Computed values

| Formula | Space group | System | Functional | Remark | Result | measured |
|---|---|---|---|---|---|---|
| cubic SrF2 | - | - | r2SCAN+D3 | - | ΔH_f -4.28 eV per atom | formation enthalpy = -290 kcal/mol |
| Li2SO4·H2O | P2_1, #4 | - | revPBE+D3 | - | theoretical band-gap energy 6.07 eV | - |
| delafossite LaCuO2 | R-3m | - | DFT-HSE06 | - | volume per atom 18.1 A^3/atom | volume = 18.10 Å³/atom (diffraction) |
| alpha-Zr | P6_3/mmc, #194 | - | DFT (LDA) | - | K_0 104 GPa | bulk modulus = 95.3 GPa (polycrystal, ultrasonic interferometry) |
| rock-salt BaO | Fm-3m, #225 | - | DFT (LDA) | - | maximum Gamma-point phonon wavenumber with the LO-TO correction 405 cm^-1; Γ-point LO phonon wavenumber 405 cm^-1 | zone-centre LO phonon = 440 cm⁻¹ |
| Cs2CO3 | P2_1/c, #14 | - | RPBE | - | volume per atom 25.0 A^3/atom | volume = 21.21 Å³/atom (diffraction) |
| Ba2BiInS5 | Cmc2_1, #36 | cell and ions relaxed in r2SCAN+rVV10 | CAM-B3LYP | - | theoretical minimum direct band gap 5.35 eV | - |
| RbInS2 | C2/c, #15 | - | HSEsol | - | ΔH_f -1.09 eV per atom | - |
| rock-salt TiN | Fm-3m | - | revPBE+D3 | - | K_0 304 GPa | bulk modulus = 292 GPa |
| CdI2-type TiCl2 | P-3m1 | - | AM05 | it relaxed far from the starting structure | volume per atom 28.6 A^3/atom | - |
| Tl2TeBr6 | P4/mnc, #128 | cell and ions relaxed in r2SCAN+rVV10 | G0W0 and the Bethe-Salpeter equation, for the lowest exciton, which may be dark or indirect | estimated for the indirect exciton, with the direct one at 3.05 eV | theoretical optical band gap energy 2.83 eV | optical gap = 2.06 eV (optical) |
| chalcopyrite CuAlTe2 | - | - | r2SCAN0 | - | theoretical minimum direct band gap 3.18 eV | band gap = 2.06 eV (approximate) |
| CaZnOS | P6_3mc, #186 | - | DFT (LDA) | - | ΔH_f -2.07 eV per atom | - |
| YTe3 | Cmcm, #63 | - | vdW-DF3-opt2 | - | volume per atom 29.8 A^3/atom | - |
| monoclinic GaTe | C2/m | - | rVV10 | without LO-TO splitting | top zone-centre optical mode 261 cm^-1 | highest zone-centre phonon = 280 cm⁻¹ (monoclinic layered, 300 K, Raman spectroscopy) |
| tetragonal BiOI | - | - | r2SCANh | - | theoretical minimum direct band gap 2.75 eV | smallest direct gap = 1.94 eV (298 K, optical absorption) |
| hexagonal close-packed Tc | - | - | r2SCAN+D3 | - | longitudinal sound velocity 6.64 km s⁻¹; S-wave velocity V_S 3.44 km s⁻¹; characteristic Debye temperature Θ 474 K | longitudinal speed of sound = 6220 m/s (hcp, polycrystal, 298 K), transverse speed of sound = 3270 m/s (hcp, polycrystal, 298 K), Debye temperature = 411 K (A3) |
| BaSm2Ti4O12 | Pm, #6 | - | HSE06+D3 | - | length of lattice vector a 12.065 angstrom; cell length b 7.539 angstrom; unit cell dimension c 22.144 angstrom; beta 90.37 degrees | - |
| CsCl-type ZrCo | - | - | DFT-r2SCAN | - | spin moment at the Zr site 0.22 Bohr magnetons; spin moment at the Co site 1.50 Bohr magnetons | - |
| L21 Mn2VAl | - | - | vdW-DF3-opt2 | - | ΔH_f -0.33 eV per atom | - |
| Cr5Si3 | I4/mcm | - | vdW-DF2 | - | spin moment at the Cr site 0.00 Bohr magnetons; spin moment at the Si site 0.00 Bohr magnetons | - |
| argyrodite-type Ag8SiS6 | Pna2_1, #33 | - | DFT-PBEsol | it relaxed far from the starting structure | length of lattice vector a 14.821 angstrom; cell length b 7.332 angstrom; unit cell dimension c 10.414 angstrom | a = 15.058, b = 7.436, c = 10.541 Å (298 K, powder XRD, on the paper's own axes) |
| C14 ZrAl2 | - | - | r2SCAN+D3 | - | ΔH_f -0.62 eV per atom | formation enthalpy = -168.9 kJ/mol (C14 Laves, MgZn2 type (hP12), 298 K, solution calorimetry in liquid Al) |
| corundum-type Mg4Nb2O9 | - | - | PBE0 | - | static dielectric constant ε_0 13.3 | static permittivity = 11 (corundum structure, microwave range) |
| C15 LuRh2 | Fd-3m | - | BEEF-vdW | - | ΔH_f -0.72 eV per atom | - |
| orthorhombic CaZrO3 | - | - | revTPSS | - | volume per atom 13.0 A^3/atom | volume = 12.87 Å³/atom (diffraction) |
| parascandolaite (KMgF3) | - | single point on the r2SCAN geometry | DFT-HSE06 | on the structure from r²SCAN | high-frequency relative permittivity 1.99 | electronic permittivity = 2.04 (cubic perovskite) |
| rock-salt SmTe | Fm-3m, #225 | 4f electrons not frozen in the core | HSEsol | - | magnetization M 3.00 Bohr magnetons per atom | - |
| RuIn3 | P4_2/mnm, #136 | - | r2SCAN+D4 | - | length of lattice vector a 7.006 angstrom; unit cell dimension c 7.267 angstrom | a = 6.995, c = 7.236 Å (powder X-ray diffraction) |
| B2 TiNi | Pm-3m | - | DFT-HSE06 | - | volume per atom 13.8 A^3/atom | TiNi (P21/m): volume = 13.69 Å³/atom (diffraction) |
| spinel Sn3N4 | Fd-3m | - | rVV10 | - | stiffness matrix element C33 228 GPa; stiffness matrix element C44 119 GPa; stiffness matrix element C66 119 GPa | - |
| CdI2-type SnSe2 | - | - | r2SCAN+D3 | - | length of lattice vector a 3.824 angstrom; unit cell dimension c 6.227 angstrom | a = 3.799 Å (CdI2 type (C6)) |